{"formula": "ZnAgLa₂", "sg": "P4/mmm", "xc": "r2SCAN", "volume [Å³/atom]": 27}
{"formula": "Zn₂Au₃Li₃", "sg": "Immm", "xc": "r2SCAN", "volume [Å³/atom]": 15}
{"formula": "PuH₂Cl", "sg": "R3̄m", "xc": "r2SCAN+rVV10", "volume [Å³/atom]": 15}
{"formula": "EuSiN₂", "sg": "I4̄2d", "xc": "r2SCAN", "volume [Å³/atom]": 13}
{"formula": "Fr₃Sb", "sg": "Fm3̄m", "xc": "r2SCAN+rVV10", "volume [Å³/atom]": 50}
{"formula": "Ba(ClO3)2", "sg": "Fdd2", "xc": "r2SCAN", "volume [Å³/atom]": 17}
{"formula": "IrLiB", "sg": "Fddd", "xc": "r2SCAN", "volume [Å³/atom]": 12, "expt.": "volume 12.21 Å³/atom (diffraction)"}
{"formula": "ZrY₄Si₃", "sg": "P3̄1m", "xc": "r2SCAN", "volume [Å³/atom]": 23}
{"formula": "Nb₁₁Al₂K₄O₂₀F", "sg": "I4/mmm", "xc": "r2SCAN", "volume [Å³/atom]": 13, "expt.": "volume 12.83 Å³/atom (diffraction)"}
{"formula": "RhMo₃B₃", "sg": "Cmcm", "xc": "r2SCAN", "volume [Å³/atom]": 11}
{"formula": "KTP-type AgTiO₅P", "xc": "r2SCAN", "volume [Å³/atom]": 13}
{"formula": "ZnCuSe₂", "sg": "R3m", "xc": "r2SCAN", "volume [Å³/atom]": 21}
{"formula": "Be₉Ta₂Ti", "sg": "R3̄m", "xc": "r2SCAN", "volume [Å³/atom]": 10}
{"formula": "FeCeKSe₃", "sg": "Cmcm", "xc": "r2SCAN+rVV10", "volume [Å³/atom]": 28}
{"formula": "Re₄Zr₉P", "sg": "P6₃/mmc", "xc": "r2SCAN", "volume [Å³/atom]": 20}
{"formula": "Al₃Hf₂Sc₃", "sg": "Immm", "xc": "r2SCAN", "volume [Å³/atom]": 20}
{"formula": "PuMnLiO₆", "sg": "P3̄1c", "xc": "r2SCAN+U", "volume [Å³/atom]": 12}
{"formula": "WO₂F₂", "sg": "Pmc2₁", "xc": "r2SCAN+rVV10", "volume [Å³/atom]": 19}
{"formula": "ZnAuNiSc", "sg": "F4̄3m", "xc": "r2SCAN", "volume [Å³/atom]": 15}
{"formula": "AuCu₄La₂Ge₃", "sg": "P4̄m2", "xc": "r2SCAN", "volume [Å³/atom]": 18}
{"formula": "HfIn₃Sc₃Se₈", "sg": "R3̄m", "xc": "r2SCAN+rVV10", "volume [Å³/atom]": 26}
{"formula": "CaYSc2Se4", "sg": "P2/m", "xc": "r2SCAN", "volume [Å³/atom]": 22}
{"formula": "LuLiRb₂F₆", "sg": "Fm3̄m", "xc": "r2SCAN", "volume [Å³/atom]": 15}
{"formula": "ordered TaTe₁.₅S₀.₅", "sg": "P1̄", "xc": "r2SCAN+rVV10", "volume [Å³/atom]": 25}